crystal, space group, system, method, remark, result, experiment
orthorhombic Al1 Co1 Ru1(001) slab, "Cmcm, orthorhombic", 6.4 Å film, PBEsol, -, mean distance to the nearest neighbour 2.436 Å; distance between the film's outermost nuclei 4.722 Å; shortest distance between two atoms 2.336 Å, -
tetragonal Ag1 Cu2 Mg1, "I4̄m2, tetragonal", "neutral Cu vacancy defect (site 2 of 2), 32-atom cell", r²SCAN, -, density of states within about 0.4 eV of the Fermi level 0.280 states/eV per atom, -
orthorhombic ordered Mg₀.₅Hg₀.₅S(010) slab, "Pmc2₁, orthorhombic", 21.0 Å film, vdW-DF, -, ionization energy 6.05 eV, -
scheelite SrWO₄, -, "substitutional Lu on the Sr site, 10% Lu", HSE06, "doubtful: differences from other cells or methods may come from unequal k-meshes, smearings or other settings", largest spin moment on one atom 0.093 μB, -
BaAuGa2, Cmcm, "(001) surface, 14.4 Å film", PBEsol, -, surface energy 0.81 J/m², -
cubic Ir3 Ru1(111) slab, "Pm3̄m, cubic", 11.0 Å film, TM, -, density of states within about 0.2 eV of the Fermi level 1.281 states/eV per atom, -
tetragonal Al3 Ru2, "I4/mmm, tetragonal", "substitutional Co on the Al site (next to 6 Al and 8 Ru), 1 in 15", PBEsol, -, density of states within about 0.4 eV of the Fermi level 0.440 states/eV per atom; spin polarisation near the Fermi level -19.47 %; net spin moment of the cell 0.981 μB; largest spin moment on one atom 1.074 μB, -
monoclinic As2Se3, P21/c, "Sb substituting for Se (site 2 of 3), 1 in 24", PET-OMat-S (machine-learned potential), doubtful: it includes the strain energy of another functional's geometry, substitution energy 1.13 eV, -
orthorhombic Ag3 Mg3 Zn2, "Immm, orthorhombic", -, PBEsol, -, formation energy -0.17 eV per atom, -
MnPtSe4, C2/m, "V substituting for Mn, 1 in 6", r²SCAN, "not the ground state; doubtful: the moment doesn't fit the electron count, so bands are partly filled on this k-mesh", net spin moment of the cell 16.74 μB; largest spin moment on one atom 3.437 μB, -
B2 CoGa, -, "substitutional Hf on the Co site, 1 in 16", PBEsol, -, lattice constant a 2.879 Å; mean distance from the doped site to its 8 nearest neighbours 2.657 Å; change in volume per atom 4.159 %, -
tetragonal Ba1 Ge2 Pd1 Rh1, "I4̄m2, tetragonal", -, WC, -, density of states within about 0.4 eV of the Fermi level 0.629 states/eV per atom, -
orthorhombic Co3 Nb1 Ti2, "Imma, orthorhombic", "neutral Ti antisite on the Nb site, 24-atom cell", r²SCAN, -, density of states within about 0.4 eV of the Fermi level 0.771 states/eV per atom, -
trigonal Cl6 Na1 Rb2 Rh1(101̄0) slab, "P3̄m1, trigonal", 12.0 Å film, PET-OMAD-S (machine-learned potential), -, surface energy 0.09 J/m², -
hexagonal La1 Ni2 Pd3, "P6/mmm, hexagonal", -, HSE06, -, calculated band gap 0.00 eV, -
rhombohedral Sc2 Zn2 Zr3(112̄0) slab, "R3m, rhombohedral", 11.9 Å film, HSE03, -, density of states within about 0.2 eV of the Fermi level 0.793 states/eV per atom, -
tetragonal SrTiO₃, -, -, HSE06, -, volume 11.8 Å³ per atom, volume = 11.84 Å³/atom (diffraction)
YSeF, P4/nmm, -, r²SCAN, -, electron effective mass 0.40 electron masses, -
trigonal ordered HfSSe₀.₂₅Te₀.₇₅, "P3m1, trigonal", "substitutional Y on the Hf site (next to 3 S and 3 Se), 1 in 12", r2SCAN+SOC, -, density of states within about 0.4 eV of the Fermi level 0.188 states/eV per atom, -
tetragonal Mo1 Sn5(100) slab, "I4/mcm, tetragonal", 10.7 Å film, HSEsol, doubtful: it includes the strain energy of another functional's geometry, surface energy 0.95 J/m², -
tetragonal Hf1 Pt2 Sc1 Sr1(100) slab, "I4̄m2, tetragonal", 4.5 Å film, HSE06, -, density of states within about 0.2 eV of the Fermi level 0.719 states/eV per atom, -
fluorite CaF₂(311) slab, -, 9.8 Å film, LDA, -, electron affinity 1.88 eV, -
ZrN, I4/mmm, under +1.6% of biaxial strain in the (001) plane, r²SCAN, -, density of states within about 0.4 eV of the Fermi level 0.318 states/eV per atom, -
Ni8P, I4/mmm, "(100) surface, 10.9 Å film", r²SCAN, -, density of states within about 0.2 eV of the Fermi level 0.940 states/eV per atom; spin polarisation near the Fermi level -60.77 %; largest spin moment on one atom 0.999 μB, -
monoclinic Ag1 F4 Na1 O4 V2, "P2/c, monoclinic", "neutral interstitial Cu, 48-atom cell", r²SCAN, -, net spin moment of the cell 1 μB; largest spin moment on one atom 0.441 μB, -
orthorhombic Mo1 Si1 Ta1(001) slab, "Pnma, orthorhombic", 8.0 Å film, r²SCAN, -, calculated band gap 0.00 eV, -
Cd4ZnS4Te, R3m, "(11-20) surface, 6.2 Å film", HSE06, -, ionization energy 6.15 eV, -
cubic Al1 Co2 Hf1, "Fm3̄m, cubic", "neutral Hf vacancy defect, 32-atom cell", PBEsol, -, density of states within about 0.4 eV of the Fermi level 0.673 states/eV per atom; spin polarisation near the Fermi level 14.66 %; net spin moment of the cell 3.091 μB; largest spin moment on one atom 0.252 μB, -
ZrBrCl, P21/m, "sheet, 1 layer", HSE06+BSE, -, binding energy of the lowest direct exciton 0.630 eV; energy of the lowest bright exciton 0.730 eV, -
tetragonal Pt, "I4/mmm, tetragonal", "substitutional Y, 1 in 36", r²SCAN, -, substitution energy -3.77 eV, -
Ca2MgPt4Al3, P-4m2, "Li substituting for Mg, 1 in 4", r²SCAN, -, lattice constant a 4.158 Å; lattice constant c 10.82 Å; mean distance from the doped site to its 8 nearest neighbours 2.737 Å; change in volume per atom -0.796 %, -
monoclinic O12 Ru2 Y5, "C2/m, monoclinic", "substitutional Fe on the Ru site, 1 in 4", mBEEF, -, net spin moment of the cell 12 μB; largest spin moment on one atom 3.370 μB, -